Simulation summary

Al<sub>2</sub>PSb [#160], at 4 GPa
functional: GGA-PBEsol
remark: doubtful: the gap is so narrow that the bands may be inverted
electron band mass: 0.32 m_0

RuFeS<sub>4</sub> [#10]
functional: LDA
remark: doubtful
harmonic average of the effective mass of holes over crystal directions: 0.831 m_0

SnZn<sub>3</sub>Te<sub>4</sub> [#123], at 4 GPa
functional: GGA-PBEsol
average DOS within approximately ±0.2 eV of the Fermi level: 0.292 states/eV per atom

LaY3O6 [R-3], R3 order with 12% unlike pairs
functional: GGA-PBE
remark: doubtful: it includes the strain energy of another functional's geometry
ΔE relative to the R3 ordered structure (50% unlike pairs): 7.478 meV/atom

tetragonal HfO6RuSr2 [P4/mbm], +2% equibiaxial strain in (001)
functional: r²SCAN
average DOS within approximately ±0.4 eV of the Fermi level: 0.420 states/eV per atom
strain energy per atom: 10.21 meV/atom
average of the two in-plane principal stresses (tension taken as positive): 6.274 GPa

CdHgSTe [#123], at 1.5 GPa
functional: GGA-PBE
average DOS within approximately ±0.2 eV of the Fermi level: 0.290 states/eV per atom
mean Fermi velocity ⟨v<sub>F</sub>⟩: 7.096 10⁵ m/s

colquiriite-type LiCaCrF<sub>6</sub>, [1-100], [0001] shear strain component = +6.75%
functional: PBEsol+U
magnetic moment per atom: 0.33 μ_B/atom

MgZn<sub>3</sub>O<sub>4</sub> [#6], at 2 GPa
functional: HSE06@PBE
theoretical energy band gap: 3.04 eV
experiment: MgZn3O4 (alloy, P63mc): band gap 3.83 eV (film, optical absorption)